Computed values

[r²SCAN+SOC] BaHfN₂ in P4/nmm, #129: theoretical minimum vertical band gap = 1.606 eV [experimental value: smallest direct gap = 2.18 eV (298 K, diffuse reflectance)]
[HSE] GeBi₂STe₃ in R3m, #160: theoretical minimum vertical band gap = 0.454 eV
[HLE16] Li₂PtO₃ in C2/m, #12, +1.5% uniaxial deformation along [100]: theoretical minimum vertical band gap = 2.099 eV [experimental value: unstrained Li2PtO3 (C2/m): band gap = 2.3 eV (UV-visible reflectance)]
[ωB97X] Al₂CS in I4̄2d, #122: theoretical minimum vertical band gap = 7.308 eV
[r²SCAN] Zn5S2SeTe2 in Cm, -1% biaxial strain in the (001) plane: theoretical minimum vertical band gap = 1.530 eV
[HSE] KNa2CuO2 in I4/mmm: theoretical minimum vertical band gap = 3.870 eV
[HSE] BaSiN2 in I-42d, +2.4% biaxial strain in the (110) plane, other dimensions held: theoretical minimum vertical band gap = 3.616 eV, strain energy per atom = 15.01 meV per atom, mean in-plane stress (negative in compression) = 6.656 GPa [experimental value: unstrained BaSiN2 (Cmce): band gap = 4.1 eV (powder, diffuse reflectance)]
[EV93] BaPb₃S₄ in Cmmm, #65, +1.6% uniaxial deformation along [010]: theoretical minimum vertical band gap = 1.433 eV
[GW (G0W0 from PBEsol)] ferroelectric LiTaO₃, under biaxial strain of -1.6% in the (101̄0) plane: theoretical minimum vertical band gap = 5.615 eV [experimental value: unstrained LiTaO3 (R3c): smallest direct gap = 4.9 eV (298 K)]
[GGA-PBEsol] SiGeO₄ in Cc, #9, under biaxial strain of +1.6% in the (001) plane: theoretical minimum vertical band gap = 4.593 eV
[HSE06+D3(BJ)] Cu2HOCl in P4mm: theoretical minimum vertical band gap = 2.344 eV, reciprocal of the direction-averaged inverse hole effective mass = 2.878 mₑ
[HSE] weberite-type La₃TaO₇, -3% uniaxial deformation along [010]: theoretical minimum vertical band gap = 4.988 eV [experimental value: unstrained La3TaO7 (orthorhombic weberite, Cmcm): band gap = 4.6 eV]